Calculated properties

r²SCAN run on In4SnO8 (C2/m), (20-1) slab finished: ionization potential = 7.5 eV
r²SCAN run on holmium (P-6m2), non-spin-polarized finished: volume = 32 Å³ per atom [experiment: Ho (P63/mmc): volume 31.12 Å³/atom (diffraction)]
r²SCAN run on Ba2IrO5 (Pnma), neutral O vacancy, O-rich finished: defect formation energy = 2.4 eV